Simulation summary

Q: What does r²SCAN50 give for trigonal Ba2SrS3 [No. 164]?
A: The theoretical smallest direct gap is 5.896 eV.

Task: estimate the PBEsol+SOC result for Li2PbF6 [P-31m].
Answer: theoretical smallest direct gap 3.142 eV

Q: What does M11 give for monoclinic ordered Cd0.8Zn0.2S0.2Te0.2Se0.6 [No. 5]?
A: The theoretical smallest direct gap is 6.474 eV.

Q: What does PBEsol give for orthorhombic CaLuCuS3 [No. 63] (cell parameters taken from CaScCuS3)?
A: The theoretical smallest direct gap is 1.333 eV.

Task: estimate the MN12-SX result for Hf4Ni4TlInSb2 [I-4] (on the lattice of Hf4Pt4TlInSb2).
Answer: theoretical smallest direct gap 0.420 eV

Task: estimate the PBEsol result for monoclinic Pb3Sn3Se2Te4 [No. 12] (remark: doubtful: the gap is so narrow that the bands may be crossed or inverted).
Answer: theoretical smallest direct gap 0.069 eV

Task: estimate the PBEsol result for trigonal LiIrS2 [No. 164].
Answer: theoretical smallest direct gap 1.211 eV

Q: What does PBEsol give for orthorhombic ordered In0.5Ga0.5N [No. 26]?
A: The theoretical smallest direct gap is 0.483 eV.
Experiment gives In0.5Ga0.5N (alloy, wurtzite, P63mc) a band gap of 1.75 eV (film, 295 K, optical absorption).

Task: estimate the GW (G0W0 from r²SCAN) result for trigonal GaSF [No. 156].
Answer: theoretical smallest direct gap 5.430 eV

Q: What does HSE06 give for tetragonal ordered GaP0.4As0.2Sb0.4 [No. 119]?
A: The theoretical smallest direct gap is 1.049 eV.

Task: estimate the HSE06+D3 result for hexagonal WS2 [No. 187].
Answer: theoretical smallest direct gap 2.365 eV and hole mass (harmonic mean over directions) 0.703 m_e
As measured, WS2 (P63/mmc) has a smallest direct gap of 1.98 eV (300 K, A exciton transition energy, exciton binding not added). As measured, WS2 (single-layer 2H, P63/mmc) has a hole mass of 0.45 m_e (monolayer, doped, 85 K, ARPES).

Q: What does GW (G0W0 from r²SCAN) give for SbAlCl6 [C2/m] (+0.5% biaxial strain in the (010) plane)?
A: The theoretical smallest direct gap is 6.135 eV.